First-principles data

At the r²SCAN level, AlIn2GaO6 in P-6m2 (on the lattice of ScIn2GaO6) shows a calculated electronic band gap of 1.87 eV.

According to v2-sregTM, B19 VPt (+3% uniaxial strain along [001]) has a calculated electronic band gap of 0.00 eV.

As measured, CaZn2N2 (P-3m1) has a band gap of 1.98 eV (trigonal, isostructural to CaMg2N2, ceramic, 10 K, photoluminescence). According to RS-DDH, CaZn2N2 in P-3m1 has a calculated electronic band gap of 1.62 eV.

At the PBEsol level, Pt2PdAl in Fmmm shows a calculated electronic band gap of 0.00 eV.

According to TASK, LaO2 in Fm-3m has a calculated electronic band gap of 0.00 eV.

According to LDA, Mo2IrZn in P4/mmm has a calculated electronic band gap of 0.00 eV.

At the HSE06 level, PbCdSTe in R3m shows a calculated electronic band gap of 1.16 eV.

At the HSE06 level, KBeBr3 in Cmc2_1 shows a calculated electronic band gap of 5.44 eV.